- Hg2Sb4O5Br4 in P21/c: r2SCAN meta-GGA calculated E_gap 2.70 eV
- orthorhombic zinc germanium dinitride in Pna21, no. 33: r2SCAN meta-GGA static k value 10.0
- CsBaAs (cesium barium arsenide) in P4/nmm, no. 129, element: Ba: PBEsol, harmonic lowest zone-centre optic phonon frequency in PBEsol (negative values denote imaginary modes) 21 cm⁻¹, PBEsol wavenumber of the highest mode at q = 0 with no LO-TO correction 124 cm⁻¹, lowest phonon frequency at cell-doubling q-points (PBEsol, negative if imaginary) -12 cm⁻¹, largest imaginary phonon frequency from PBEsol (shown as negative, 0 if none) -12 cm⁻¹, highest phonon frequency calculated with PBEsol 150 cm⁻¹
- Tl2CdSiTe4 in I-42m, no. 121: r2SCAN, of the electrons alone birefringence δ 0.065, refractive index n 3.258
- Sc2TcAl in Fm-3m: isotropic Eliashberg theory in PBEsol Tc (isotropic Migdal–Eliashberg) 0.0 K
- CsLuSn2O6 in Cmcm, gap: HSE06, wavelength: 589, thickness: 500: r2SCAN with spin-orbit coupling, by independent particles and with the shift to HSE06's gap, at long wavelengths static refractive index (independent-particle approximation with spin-orbit coupling) 1.71, long-wavelength birefringence in the independent-particle approximation with spin-orbit coupling 0.099
- LiPd4InSi (lithium palladium indium silicide) in P4/mmm, no. 123: DFT (PBEsol) square-wire resistivity ρ (w = 8 nm, T = 300 K) 15.5 uOhm cm
- Al2Se3 in Cc: r2SCAN meta-GGA formation energy per atom -1.01 eV per atom; vs measured: formation enthalpy = -566.8 kJ/mol (powder, 298 K, tabulated standard enthalpy of formation)
- TaRe intermetallic in Pm-3m, no. 221: PBEsol, Reuss's bound at 300 K Reuss-averaged bulk modulus at 300 K (PBEsol) 296 GPa
- NaMn2SbSe in I4mm, no. 107: r2SCAN+rVV10 density ρ 4.49 g/cc, decomposition energy ΔEd (compound minus competing phases) 73 meV per atom, atomization energy per atom 3.32 eV per atom
- RbKCoH5 (rubidium potassium cobalt hydride) in Pmmm, no. 47: r2SCAN meta-GGA maximum phonon frequency ω_max at the Gamma point (no NAC) 1780 cm⁻¹, frequency of the most intense IR-active mode 862 cm⁻¹, IR intensity ratio I_max/ΣI 34 %, integrated intensity of the strongest infrared band 4239 km/mol per formula unit, summed intensity of all IR-active modes per unit volume 103.82 km/mol per Å³
- NBT in Pmc21, no. 26: r2SCAN meta-GGA volume per atom 11.6 Å^3/atom
- Ta4MoTe2 (tantalum molybdenum telluride) in I4/mmm, no. 139: r2SCAN+rVV10 magnetic moment 0.00 μB per atom
- KTlO (potassium thallium oxide) in C2/m, no. 12: r2SCAN+rVV10 formation energy per atom -1.13 eV per atom
- RuH3 (ruthenium hydride) in Pm-3m, no. 221: r2SCAN meta-GGA calculated E_gap 0.00 eV
- Ra2PbO4 (radium lead oxide) in I4/mmm, no. 139: HSE06 hybrid DFT calculated E_gap 2.30 eV
- LaCdAsO in P4/nmm, start: PBE: G0W0@PBE min. direct QP gap from one-shot GW starting from PBE 1.85 eV, direct–fundamental QP gap difference E_dir − Eg (single-shot GW starting from PBE) 0.00 eV
- bromine(III) fluoride in Cmc21, no. 36: r2SCAN meta-GGA density ρ 3.55 g/cc, decomposition energy ΔEd (compound minus competing phases) -27 meV per atom, atomization energy per atom 1.91 eV per atom
- Pd6Sb2As in P-62m, no. 189: r2SCAN meta-GGA calculated E_gap 0.00 eV
- Na2ZnSe2 (sodium zinc selenide) in Ibam, no. 72: r2SCAN+rVV10 formation energy per atom -1.10 eV per atom
- CaIr2SiP in I4mm: isotropic Eliashberg theory in PBEsol Tc (isotropic Migdal–Eliashberg) 0.0 K
- LaRh2B2C in I4/mmm: r2SCAN meta-GGA formation energy per atom -0.67 eV per atom
- LiY2AgS4 (lithium yttrium silver sulfide) in C2/m, no. 12: r2SCAN, of the electrons alone refractive index n 2.457, birefringence δ 0.158
- NaBe2As2 (sodium beryllium arsenide) in P-3m1, no. 164: r2SCAN+rVV10 magnetic moment 0.00 μB per atom
- Ra3Ga2Se6 (radium gallium selenide) in C2/c, no. 15: r2SCAN+rVV10 formation energy per atom -1.63 eV per atom
- Ba3Pb5S8 (barium lead sulfide) in R3m, no. 160, gap: own, wavelength: 589, thickness: 500: r2SCAN+rVV10 calculated optical absorption edge minus bandgap 0.19 eV, calculated Kane parameter Ep for the transition across the lowest direct bandgap 1.93 eV, n at 589 nm 3.35, birefringence Δn at 589 nm 0.105
- BaMg2S3 in Cmc21: r2SCAN meta-GGA calculated direct gap Eg^dir 3.61 eV
- AlNbN2 (aluminum niobium nitride) in P63/mmc, no. 194: r2SCAN+rVV10 calculated Kane parameter Ep for the transition across the lowest direct bandgap 4.11 eV
- Mn3As2 (manganese arsenide) in Pn-3m, no. 224: r2SCAN, averaged at 300 K ⟨mh*⟩ 1.34 mₑ
- BiScBr6 in R3: r2SCAN+rVV10 density ρ 4.67 g/cc, decomposition energy ΔEd (compound minus competing phases) 1 meV per atom, atomization energy per atom 3.34 eV per atom
- Si2ICl in P3m1, no. 156: r2SCAN+rVV10 volume per atom 28.0 Å^3/atom
- InTi4N3 (indium titanium nitride) in R-3m, no. 166: r2SCAN, from the Fermi surface mean plasma energy ħω_p 2.60 eV